tetragonal VSn in I4/mmm; PBEsol; volume: 18.7 Å³ per atom
Co5Ru4 in I4/mmm, on the lattice of Co5Pt4; r²SCAN; density of states within about 0.2 eV of the Fermi level: 0.867 states/eV per atom; spin polarisation near the Fermi level: -18.92 %; largest spin moment on one atom: 2.021 μB
rhombohedral CoAl6 in R-3m; PBEsol; magnetic moment: 0.06 μB per atom
AuSbSe in C2/m, at 6 GPa; r²SCAN; longest distance from Sb to its first shell of neighbours: 2.848 Å; change in volume: -10.55 %
tetragonal PtTi4Al5 in P4/m; PET-OMat-S (machine-learned potential); formation energy: -0.48 eV per atom
hexagonal LiBa2CuAs2 in P-6m2; PET-OMAD-S (machine-learned potential); formation energy: -0.85 eV per atom
trigonal SnMo2S5Te in P3m1; rev-vdW-DF2; formation energy: -0.55 eV per atom
monoclinic CuAg2N in C2/m; MACE-MPA-0 (machine-learned potential); formation energy: 0.67 eV per atom
monoclinic IrRhSi2 in P2_1/m, +0.5% biaxial strain in the (010) plane; OFR2 (remark: doubtful: the average over energy may be far from the value at the Fermi level itself, and can even change the other way); density of states within about 0.2 eV of the Fermi level: 0.336 states/eV per atom
C4H10F4GeS2 in P21/c; HSE06+D3; electron effective mass: 3.16 electron masses
tetragonal BaYCuNiO5 in P4mm; r²SCAN (remark: doubtful: two programs disagree under PBEsol); extinction coefficient at 589 nm: 2.016
SrCd4O5 in C2/m; BEEF-vdW (remark: doubtful: it includes the strain energy of another functional's geometry); formation energy: -1.42 eV per atom
zinc-blende BeS in F-43m, +1.5% biaxial strain in the (111) plane; DD-RSH-CAM; calculated smallest direct gap: 7.158 eV
monoclinic C8H8N4O2 in P2_1/c, at 2 GPa; r²SCAN+D3(BJ); calculated band gap: 4.55 eV
molybdenite (MoS2) in P6_3/mmc, at 2 GPa; HSE06; calculated band gap: 1.34 eV
rhombohedral MgLa2CrO6 in R-3; WC; magnetic moment: 0.20 μB per atom
C54 TiGe2, +1% biaxial strain in the (010) plane; HSE06; calculated band gap: 0.00 eV; vs measured: unstrained TiGe2 (Fddd): band gap 0 eV (metallic, no gap)
Sr3Fe2O4I2 in I4/mmm; PBEsol; density of states within about 0.4 eV of the Fermi level: 0.385 states/eV per atom; spin polarisation near the Fermi level: -70.82 %; shear modulus (Hill average): 22.79 GPa; Young's modulus (Hill average): 54.73 GPa; elastic constant C11: 121.3 GPa; elastic constant C12: 32.25 GPa
Na2CaBr4 in I4/mmm; DD-PBE0; calculated band gap: 5.82 eV
rhombohedral La2InTe in R-3m; r²SCAN+D3(BJ) (remark: doubtful: it includes the strain energy of another functional's geometry); energy relative to the Cmcm structure: 93.06 meV/atom
rhombohedral CdIn4P4S in R3m, +2% biaxial strain in the (0001) plane; PBEsol+D3; hole mass (harmonic mean over directions): 0.129 m_e
orthorhombic CH3GeNO in Pnma; PBEsol; electron effective mass: 1.05 electron masses
CuAlF6 in P-3, -2.4% biaxial strain in the (0001) plane, other dimensions held; HSE06 (remark: doubtful); calculated band gap: 3.60 eV
orthorhombic MgCdSe2 in Amm2, -0.5% biaxial strain in the (100) plane; SOGGA; onset of strong absorption (10 per μm): 2.844 eV; reflectance at 589 nm: 21.83 %; refractive index at 589 nm: 2.736; extinction coefficient at 589 nm: 0.203; refractive index at 193 nm: 2.364; extinction coefficient at 193 nm: 2.022
tetragonal LaCoGe in I4_1md; PBEsol; volume: 20.2 Å³ per atom; vs measured: LaCoGe (P4/nmm): volume 20.60 Å³/atom (diffraction)
tetragonal MgZnSiAl2 in I4mm, on the lattice of MgZnGaAl2; r²SCAN; mean distance to the nearest neighbour: 2.585 Å; mean distance from the Si site to its 5 nearest neighbours: 2.543 Å
cubic Cu7Ge in Fm-3m; LDA (remark: doubtful: it includes the strain energy of another functional's geometry); formation energy: 0.00 eV per atom
rock-salt MgS; PET-OMAD-S (machine-learned potential); formation energy: -1.50 eV per atom; vs measured: formation enthalpy -346 kJ/mol (rock salt)
BaAl2NbO6 in I-42m; PBEsol; calculated band gap: 0.00 eV
tetragonal Au2CuPbSe4 in I-42m; HSE06; density of states within about 0.2 eV of the Fermi level: 0.420 states/eV per atom
triclinic C8H12S4 in P-1, at 0.5 GPa; TASK; electron effective mass: 2.43 electron masses
Co2B3 in P63/mmc; WC; volume: 7.9 Å³ per atom